* CrPt5 (P4/mmm), -0.5% biaxial strain in the (001) plane: LDA calculated band gap 0.00 eV
* FeB-type manganese monoboride, +1.5% biaxial strain parallel to (010): r2SCAN V/N 8.5 A^3/atom [lab value: unstrained MnB (Pnma): volume = 8.58 Å³/atom (diffraction)]
* Zr3TiBi4 (P3m1): HSE06 calculated band gap 0.00 eV
* platinum tantalum niobium telluride PtTaNbTe6 (Cm, monoclinic): r2SCAN calculated band gap 0.00 eV
* Pb4ZnSe2Te3 (I4mm, tetragonal): PET-OMat-S (machine-learned potential) enthalpy of formation -0.38 eV atom⁻¹
* Ti3Fe4Sn intermetallic (P4/mmm, tetragonal): SevenNet-l3i5 (machine-learned potential) second-order elastic constant C44 55.73 GPa, Poisson's ratio from the Hill-averaged bulk and shear moduli 0.360, longitudinal sound velocity v_l (polycrystalline) 6.205 km/s, v_t (polycrystal) 2.902 km/s, Debye temperature (elastic) 409.4 K
* MnPtSeS3 (Cm, monoclinic): rev-vdW-DF2 enthalpy of formation -0.51 eV atom⁻¹
* URuSn5 intermetallic (P4/mmm, tetragonal): PBEsol+SOC net spin moment 0.26 μB/atom
* Au8Cd3 intermetallic (C2/m, monoclinic): PBEsol DOS within ~0.4 eV of E_F 0.283 states/eV per atom
* InGaN2 (R3m), +1.2% shear strain between [11-20] and [1-100]: AM05 calculated direct gap E_g,dir 0.207 eV [lab value: In0.5Ga0.5N (alloy, wurtzite, P63mc): band gap = 1.75 eV (film, 295 K, optical absorption)]
* C14H16Cl2N2O6 (P-1, triclinic), under 8 GPa pressure: B1WC calculated direct gap E_g,dir 2.395 eV
* Zr2MnIn intermetallic (P4/mmm, tetragonal): PET-OMat-S (machine-learned potential) G_VRH 34.61 GPa, isotropic Young's modulus in the Voigt–Reuss–Hill (VRH) scheme 93.51 GPa, second-order elastic constant C11 199.7 GPa, second-order elastic constant C12 64.05 GPa, second-order elastic constant C13 74.61 GPa, second-order elastic constant C33 130.6 GPa
* manganese silicide Mn5Si3 (P6_3/mcm, hexagonal), -1% biaxial strain parallel to (0001): PBEsol V/N 10.7 A^3/atom [lab value: unstrained Mn5Si3 (P63/mcm): volume = 12.38 Å³/atom (diffraction)]
* W3MoMn8 (P3m1): WC DOS within ~0.4 eV of E_F 1.275 states/eV per atom
* La2O3 (Pnma): r2SCAN V/N 15.8 A^3/atom [lab value: La2O3 (Ia-3): volume = 18.62 Å³/atom (diffraction)]
* plutonium osmium silicide PuOs2Si2 (I4/mmm, tetragonal): PBEsol V/N 16.4 A^3/atom